DFT results

| formula | space group | case | functional | remark | result | expt. |
|---|---|---|---|---|---|---|
| overall reaction RhH(PF3)4(g) + (9/2)O3(g) → Rh(s) + 4POF3(g) + (9/2)O2(g) + (1/2)H2O(g) | - | - | ωB97M(2) with measured sublimation enthalpies | the same calculation in ωB97M-V missed its lab check | reaction enthalpy at 298 K -19.28 eV | - |
| amorphous In-Ga-Zn oxide (In:Ga:Zn = 2:2:1) | - | In atom (neighbours O at 2.11, 2.12, 2.17, 2.34 and 2.39 Å; H at 1.89 Å; nearest metal Zn at 2.94 Å; 1.89 Å from the defect) at interstitial H (charge -1; as H on metal; nearest metals In at 1.9 Å, In at 2.0 Å, In at 2.2 Å, Zn at 2.9 Å and Ga at 3.2 Å) | LAK on r2SCAN geometries | such values missed their lab check, which had only other elements; a learned potential made the glass; usually not the lowest form at this charge | quadrupole coupling C_Q of ¹¹⁵In -171 MHz; field-gradient asymmetry η 0.59 | - |
| gaseous NI2 | - | - | PBE0-D3(BJ) | - | N-I distance (centre to ligand) 2.020 Å; intrinsic atomic orbital charge on the central N -0.60 e; Bader charge on the central N -0.71 e | - |
| gas-phase ion-pair formation e⁻ + CuCl(py) → CuCl⁻ + pyridine⁺ + e⁻ | - | py: pyridine | PBE0-D3(BJ)//ωB97X-D3(BJ) | not checked against measurements | thermochemical threshold energy at 0 K 9.48 eV | - |
| rutile TiO2 | - | stress-free, space group P42/mnm, the ideal rutile cell's axes a ≤ b | r2SCAN+rVV10 | not checked against measurements; from finite fields, so perhaps 2-3% low | optical permittivity along a 6.35; optical permittivity along b 6.35; optical permittivity along c 7.63 | - |
| Al in place of Hf at the head-to-tail 90° domain wall on (011) in polar orthorhombic (Pca21) HfO2 | - | a twin that exchanges b and c, by the operation (a,c,b), charge -1, defect at (0, 0, 0) of the non-polar parent's cell, one defect per 74 Å² of wall, wall moving with oxygen staying in its cation tetrahedron | HSE06 on r2SCAN+rVV10 geometries | not checked against measurements; the periodic cell distorts the wall's potential step; the wall slides freely from some places; uncorrected for its images' field, which can attract the wall | barrier for the wall to step through the defect (easier direction) 0.002 eV; barrier for the wall to step through the defect (harder direction) 0.203 eV; highest overall climb for the wall to pass the defect (easier direction) 0.325 eV; highest overall climb for the wall to pass the defect (harder direction) 0.355 eV | - |
| 2D MoS2 (one monolayer thick) after uptake of 5.7 F atoms per nm² | - | 1.40 nm^2 surface supercell | r2SCAN+rVV10 | a rebuilt layer, which a real surface needn't reach; its electronic state is in doubt | highest occupied level of the slab (relative to vacuum) -6.33 eV; lowest unoccupied level of the slab (relative to vacuum) -6.05 eV | - |
| amorphous In-Ga mixed oxide with a molar In-to-Ga ratio of 1:5 | - | Ga atom (bonded to 5 O at 1.85 to 2.06 Å), no defects, quench #2 | r2SCAN meta-GGA | such values missed their lab check; a learned potential made the glass | quadrupole coupling C_Q of ⁷¹Ga -20.1 MHz; field-gradient asymmetry η 0.43 | - |
| cubic Si | Fd-3m, cubic | Si PKA, struck atom bonded to 4 Si, 35.7 eV transferred, single event, 144 atoms per cell, 0 K, initial momentum along [-1 -0.52 -0.09], 43° off the direction to a bonded atom, Si lying 3.7 Å downrange at a lateral offset of 1.2 Å | r2SCAN molecular dynamics | - | distance of the struck atom from its site (at 3.62 fs) 0.56 Å; distance of the struck atom from its site (at 5.11 fs) 0.78 Å; distance of the struck atom from its site (at 7.42 fs) 1.12 Å; distance of the struck atom from its site (at 11.48 fs) 1.67 Å; distance of the struck atom from its site (at 16.51 fs) 2.34 Å; distance of the struck atom from its site (at 24.59 fs) 3.18 Å | - |
| Nb2SnC MAX phase | P6_3/mmc, hexagonal | - | RPBE | - | lattice constant a 3.2817 Å; lattice constant c 13.9889 Å | a = 3.227, c = 13.874 Å (synchrotron powder X-ray diffraction) |
| α-Al2O3 | R-3c, rhombohedral | Pb atom occupying an Al lattice site, charge +1, defect conc. 1E20 cm-3, w/o free-carrier scattering | PBEsol (partly with r2SCAN force constants) + T-matrix and Boltzmann transport | the same calculation in r2SCAN missed its lab check on dopants that give free carriers; the defect's scattering is probably a little low; may not be converged in the phonon mesh | lattice thermal conductivity at 300 K (perpendicular to c) 24.0 W/(m K); lattice thermal conductivity at 300 K (along c) 24.5 W/(m K) | - |
| gas-phase reaction GaH2(OtBu) → GaH + tBuOH | - | - | CCSD(T)//PBE0-D3(BJ) | not checked against measurements | activation enthalpy at 298 K (one step) 229.0 kJ/mol | - |
| InGaZnO4 (amorphous, low density, 5.53 g/cm³) | - | metal atom (of those within 4 Å) whose 1s level changes most at interstitial H (charge +1) | HSE06 on r2SCAN geometries | such values missed their lab check; a learned potential made the glass; some sites aren't minima in HSE06; some sites include a lasting rearrangement of the glass | size of the quadrupole coupling C_Q of ⁶⁷Zn (mean over 11 sites where that is Zn) 27.8 MHz; size of the quadrupole coupling C_Q of ⁶⁷Zn (lowest of 11 sites where that is Zn) 10.9 MHz; size of the quadrupole coupling C_Q of ⁶⁷Zn (highest of 11 sites where that is Zn) 56.2 MHz; scatter (1σ) of the size of the quadrupole coupling C_Q of ⁶⁷Zn (over 11 sites where that is Zn) 12.3 MHz | - |
| alpha-GeTe | - | Y atom occupying a Ge lattice site | r2SCAN+rVV10 | - | distance from the Y atom to its nearest neighbour, Te (charge +1) 3.04 Å; displacement of the Y atom from the lattice site (charge +1) 0.37 Å | - |
| Langmuir–Hinshelwood step SiF(a) + H(a) → HF(a) + Si(a) on the Si-terminated (011) face of PtSi (cell edges ordered b < a < c) | - | - | rev-vdW-DF2 | this method missed its lab check | activation barrier from the separately adsorbed reactants 2.00 eV | - |
| methylated amorphous SiO2 (a model of SiOCH), with 2.8 Si-CH3 and 1.4 OH per nm² | - | reaction [C2H3O2]* + MoCl5 → Cl* + [C2H3O2]MoCl4 at a full inhibitor layer of acetic acid (bound by AcOH + OH* → C2H3O2* + H2O; 0.7 per nm²), 1.45 nm² cell | optB88-vdW//r2SCAN+rVV10 | not checked against measurements; from a constrained structure, not a true saddle; one patch of a glass that a learned potential made; the slab may have a lower form | transition-state energy (relative to the separated reactants) 0.53 eV; activation barrier (from the adsorbed state) 1.18 eV | - |